Computed values

| compound | symmetry | system | method | remark | ω_max(Γ) [1/cm] | measured |
|---|---|---|---|---|---|---|
| Na2SeO | P31m | - | MACE-MPA-0 (machine-learned potential) | without LO-TO splitting | 508 | - |
| MnCo2 | P-3m1 | at 2.5 GPa | PW91 | without LO-TO splitting | 305 | - |
| ZrTa7Si8 | Amm2, orthorhombic | - | PET-OMat-S (machine-learned potential) | without LO-TO splitting | 404 | - |
| nitratine (NaNO3) | R-3c, rhombohedral | biaxially strained by -2% in the (0001) plane | PBE | without LO-TO splitting | 1371 | NaNO3 (R-3c): highest zone-centre phonon 1384 cm⁻¹ (powder, film, micro-Raman) |
| Ge4SSe2Te | Cm | - | PET-OMat-S (machine-learned potential) | without LO-TO splitting | 226 | - |
| SiGe | P-6m2, hexagonal | under uniaxial strain of +1.6% in the [11-20] direction | GFN1-xTB (tight binding) | without LO-TO splitting | 428 | Si0.5Ge0.5 (diamond-type random alloy, Fd-3m): highest zone-centre phonon 490 cm⁻¹ (film, 300 K, Raman scattering) |
| HfSn3S3Se5 | Pm, monoclinic | - | PET-OMat-S+D3(BJ) (machine-learned potential) | without LO-TO splitting | 310 | - |
| Tl3Cl2Br | P-6m2, hexagonal | - | PBE | without LO-TO splitting | 152 | - |
| Nb2Si4C3Ge3 | P3m1 | - | PET-OMAD-S (machine-learned potential) | without LO-TO splitting | 737 | - |
| Li2NbOsN6 | R-3, rhombohedral | - | MACE-MPA-0 (machine-learned potential) | without LO-TO splitting | 814 | - |
| ScNbN2O | Cmmm | +1% uniaxial strain along [010] | PBE | without LO-TO splitting | 823 | - |
| cubic SrSnO3 | - | - | CHGNet 0.3.0 (machine-learned potential) | without LO-TO splitting | 595 | - |
| Fe7Ru | Im-3m, cubic | - | MACE-MPA-0 (machine-learned potential) | without LO-TO splitting | 255 | - |
| Cu4SnAs10 | R3m, rhombohedral | - | MACE-MPA-0 (machine-learned potential) | without LO-TO splitting | 234 | - |
| Al2PSb | R3m, rhombohedral | biaxially strained by -1% in the (0001) plane | PBE | without LO-TO splitting | 412 | - |
| CoCu | Pm-3m, cubic | - | WC | without LO-TO splitting | 285 | - |